We ran PET-OMat-S (machine-learned potential) on BaAu2SnSe2S2 [C2] and found that its atomic volume is 29.3 Å³ per atom.

We ran r2SCAN on Cd4 Pd1 Pt1 Y3 [No. 8] and found that its atomic volume is 23.0 Å³ per atom.

When Li2SiF6 [P321] is calculated with PBEsol, the atomic volume is 9.9 Å³ per atom.

When Cd6 Hg1 S6 Te2 Zn1 [No. 1] is calculated with Stillinger-Weber (force field), the atomic volume is 26.3 Å³ per atom.

When Ge1 Ta1 Ti1 [No. 189] is calculated with PBEsol, the atomic volume is 16.0 Å³ per atom.

We ran PBEsol on C1 N5 Nb4 Ta2 [No. 12] and found that its atomic volume is 10.5 Å³ per atom.

When silver orthomolybdate [No. 227] is calculated with SCAN+rVV10, the atomic volume is 14.1 Å³ per atom. Experimentally, it has a volume of 14.45 Å³/atom (298 K, diffraction).

When ordered SnS₀.₅Te₀.₅ [No. 26] is calculated with optB88-vdW, the atomic volume is 30.8 Å³ per atom.

We ran LAK on magnesium monoxide and found that its atomic volume is 9.3 Å³ per atom. As measured, it has a volume of 9.35 Å³/atom (300 K, diffraction).

When Co6 Hf1 Si6 Zr2 [No. 69] is calculated with r2SCAN+rVV10, the atomic volume is 13.1 Å³ per atom.

When Na2 Pb2 S3 [No. 12] is calculated with PBEsol, the atomic volume is 28.3 Å³ per atom.

When VO2 [Cmcm] is calculated with SevenNet-0 (machine-learned potential), the atomic volume is 12.7 Å³ per atom. Measurements on VO2 (P21/c) find a volume of 9.79 Å³/atom (diffraction).